LDA run on Ti-Mo-Ru compound Ti2MoRu in Fm-3m, no. 225 (remark: without LO-TO splitting) finished: highest optical phonon frequency at Γ = 278 cm-1
HSEsol run on Ti4Zn in I4/mmm (remark: doubtful: it relaxed to a cell whose proportions differ from the given one's by over 8%) finished: average volume per atom = 16.2 Å³ per atom
LDA run on MgHgZn2Se4 (magnesium mercury zinc selenide) in R3m, no. 160 (remark: doubtful: the gap is so narrow that the bands may be inverted) finished: harmonic average of the effective mass of holes over crystal directions = 0.136 m₀
PET-MAD-S 1.6 (machine-learned potential) run on KTlH2I4 in I422, no. 97 finished: Voigt–Reuss–Hill shear modulus = 6.17 GPa, VRH Young's modulus = 15.93 GPa, stiffness matrix element C11 = 24.96 GPa, stiffness matrix element C12 = 12.64 GPa, stiffness matrix element C13 = 7.84 GPa, stiffness matrix element C33 = 14.28 GPa
GGA-PBEsol run on Cd3PBrI2 in Pm, no. 6, uniaxially strained by -0.75% along [010] (remark: without LO-TO splitting) finished: highest optical phonon frequency at Γ = 349 cm-1
PBEsol+DMFT run on Mn-Fe-In compound Mn2FeIn in F-43m, no. 216 (remark: not the ground state) finished: largest lasting magnetic moment of any d shell in the paramagnetic regime = 3.668 μB, maximum instantaneous local moment of a d shell = 3.805 μB
GLLB-SC run on BaSiS3 in C2/m finished: calculated Eg (direct) = 5.301 eV
PET-OMat-S (machine-learned potential) run on Ag2CdGeS4 in I-42m, no. 121 finished: average volume per atom = 23.6 Å³ per atom
r²SCAN run on Mg4GeSe2S3 in Cm, no. 8 finished: formation energy = -1.28 eV per atom
vdW-DF-cx run on Y-Zr-Al compound YZr2Al in P4/mmm, no. 123 (remark: doubtful) finished: Fermi-surface average of vF = 2.289 10⁵ m/s
GGA-PBEsol run on PbTe in P63/mmc, -2.4% biaxial strain in the (11-20) plane finished: strain energy = 6.016 meV/atom, average of the two in-plane principal stresses (tension taken as positive) = -1.168 GPa
HSE06 run on BiGaF6 (bismuth gallium fluoride) in R-3, no. 148, -0.5% (11-20) biaxial strain (remark: without LO-TO splitting) finished: highest optical phonon frequency at Γ = 603 cm-1
HSE06@PBE run on CuAu-I GaAlAs2 finished: calculated Eg (direct) = 1.826 eV
r²SCAN run on Cr3Si-type Nb3Si finished: average volume per atom = 16.6 Å³ per atom [observed: Nb3Si (Pm-3m): volume 18.79 Å³/atom (diffraction)]
r2SCAN+D3(BJ) run on beta-silicon nitride, uniaxially strained by -1.5% along [11-20] finished: direction-averaged optical dielectric constant = 4.000, isotropically averaged refractive index n(λ → ∞) = 2.000 [observed: unstrained Si3N4 (P63/m): electronic permittivity 4; unstrained Si3N4 (β, P63/m): refractive index 2.05 (at 589 nm, least principal value)]
SevenNet-l3i5 (machine-learned potential) run on Cs2KRbAu2P2 in Pm, no. 6 finished: average volume per atom = 34.1 Å³ per atom
r²SCAN run on BaIrNiCu in R3m, +1.6% biaxial strain in the (0001) plane finished: density of states within about 0.2 eV of the Fermi energy = 0.582 states/eV per atom, Fermi-surface average of vF = 2.800 10⁵ m/s, strain energy = 9.682 meV/atom, average of the two in-plane principal stresses (tension taken as positive) = 4.484 GPa
PET-OMAD-S+D3(BJ) (machine-learned potential) run on Au2MgSiSe2Te2 in C2, no. 5 finished: formation energy = -0.23 eV per atom
r²SCAN run on LuTlS2 (lutetium thallium sulfide) in R-3m, no. 166 finished: D_calc = 7.332 g cm⁻³, mean nearest-neighbour distance = 2.831 angstrom, a = 3.930 angstrom, length of lattice vector c = 22.53 angstrom, average of the 6 shortest interatomic distances from the Lu site = 2.699 angstrom [observed: a = 3.98, c = 22.59 Å (alpha-NaFeO2 type)]
HSE06+D3 run on YSeI in Pmmn, no. 59 finished: distance from I to its farthest first-shell neighbor = 3.027 angstrom
MACE-MPA-0 (machine-learned potential) run on V-Mo-Al compound V4MoAl in P4/mmm, no. 123, under 4 GPa finished: softest optical mode frequency at q = 0 (negative if unstable) = 92.20 cm-1
OFR2 run on NbNi2 in Fd-3m finished: density of states within about 0.2 eV of the Fermi energy = 1.708 states/eV per atom
TASK run on AgCuF6 (silver copper fluoride) in R-3, no. 148, -1.2% (11-20) biaxial strain finished: magnetic moment = 0.00 μB per atom
WC run on AuAlS2 in R-3m finished: calculated Eg (direct) = 2.138 eV